Compound, Symmetry, Functional, Remark, Result, experimental value
tetragonal RbAlF4, #127, DFT (r2SCAN), -, bulk modulus B 52 GPa, -
tetragonal La2SnTe3, #115, DFT-PBEsol, -, magnetic moment 0.00 μB/atom, -
orthorhombic LiSi2N3, #33, hybrid DFT (HSE06), -, cell volume per atom 9.5 A^3/atom, -
cubic Ag2MnCl4, #227, r2SCAN+U+rVV10, -, cell volume per atom 23.4 A^3/atom, -
LiNiAlO3, P3112, r2SCAN+U, -, magnetic moment 0.00 μB/atom, -
BiAl2SbO6, P63, r2SCAN+rVV10, -, G 35 GPa; Young's modulus 85 GPa, -
tetragonal CoBe2Zn2, #139, DFT (r2SCAN), the magnetic order is undecided, max. atomic moment 0.68 μB; net magnetization 0.00 T; abs((N_↑ − N_↓)/(N_↑ + N_↓)) at EF 0.0 %; E(lowest non-FM order) − E(FM) -1 meV per magnetic atom, -
orthorhombic TiWBe4B4, #65, DFT (r2SCAN), -, mass per unit volume 6.30 g/cm³; energy of cohesion 5.64 eV atom⁻¹; total density of states (TDOS) at EF 0.32 per eV per atom, -
ZrTiFe4, P-3m1, DFT (r2SCAN), -, max. atomic moment 2.59 μB; net magnetization 0.97 T; abs((N_↑ − N_↓)/(N_↑ + N_↓)) at EF 2 %, -
LiLuW2O8, C2/c, hybrid DFT (HSE06), -, cell volume per atom 12.1 A^3/atom, -
HgZn4S5, I-4, r2SCAN+rVV10, -, mass per unit volume 5.06 g/cm³; E_hull (compound itself excluded from the hull) 13 meV/atom; energy of cohesion 3.10 eV atom⁻¹, -
tetragonal Rb3TeBr, #129, hybrid DFT (HSE06), -, computed min. direct gap 2.75 eV, -
hexagonal CeRu3Si2, #191, DFT (r2SCAN), -, formation energy from the elements -0.69 eV atom⁻¹, -
tetragonal CaTiO3, -, r2SCANh, -, cell volume per atom 11.1 A^3/atom, "volume = 11.76 Å³/atom (298 K, diffraction)"
cubic LiPt3O4, #223, DFT (r2SCAN), -, mass per unit volume 11.96 g/cm³; E_hull (compound itself excluded from the hull) 30 meV/atom; energy of cohesion 4.65 eV atom⁻¹; total density of states (TDOS) at EF 0.12 per eV per atom, -
hexagonal Cr4CN3, #187, DFT-PBE, -, magnetic moment 0.00 μB/atom, -
monoclinic FeBr2·2H2O, #12, r2SCAN+rVV10, -, cell volume per atom 13.6 A^3/atom, -
HfFe6Ge6, P6/mmm, DFT (r2SCAN), -, mass per unit volume 8.78 g/cm³; E_hull (compound itself excluded from the hull) -11 meV/atom; energy of cohesion 4.61 eV atom⁻¹; total density of states (TDOS) at EF 0.22 per eV per atom, -
rhombohedral Co3(AsO4)2, #166, r2SCAN+rVV10, -, cell volume per atom 10.6 A^3/atom, -
TlOCl, R-3m, r2SCAN+rVV10, -, formation energy from the elements -0.89 eV atom⁻¹, -
CsAgHfF6, P4/nmm, DFT (r2SCAN), -, mass per unit volume 4.87 g/cm³; E_hull (compound itself excluded from the hull) 36 meV/atom; energy of cohesion 4.91 eV atom⁻¹, -
trigonal LaMgSnI, #164, DFT-PBE, -, magnetic moment 0.00 μB/atom, -
rhombohedral NiPdF6, #148, DFT-PBE, -, max. atomic moment 1.55 μB; net magnetization 0.23 T; E(lowest non-FM order) − E(FM) 4 meV per magnetic atom, "saturation moment per atom = 0.177 μB (LiSbF6 type, 4.2 K, magnetization vs 1/H)"
tetragonal GaCrWO6, #102, r2SCAN+U, -, mass per unit volume 7.14 g/cm³; E_hull (compound itself excluded from the hull) 17 meV/atom, -
orthorhombic CsSrCl3, #62, r2SCAN+rVV10, -, computed bandgap 5.90 eV, -
Ra2BiTaO6, R-3m, hybrid DFT (HSE06), -, computed min. direct gap 2.89 eV; mass per unit volume 9.46 g/cm³; E_hull (compound itself excluded from the hull) 31 meV/atom, -
tetragonal PdTl6Pb, #87, DFT (r2SCAN), -, cell volume per atom 28.3 A^3/atom, -
hexagonal NpNi5, #191, DFT (r2SCAN), -, magnetic moment 0.30 μB/atom, -
triclinic Li10Ni27Sn3O40, #1, r2SCAN+U, -, cell volume per atom 9.2 A^3/atom, -
trigonal Mg2ZrI6, #156, hybrid DFT (HSE06), -, computed bandgap 1.21 eV, -
triclinic TlNiF6, #2, PBE+U, -, cell volume per atom 14.2 A^3/atom, -
monoclinic PtRh2O4, #10, DFT (r2SCAN), -, cell volume per atom 11.7 A^3/atom, -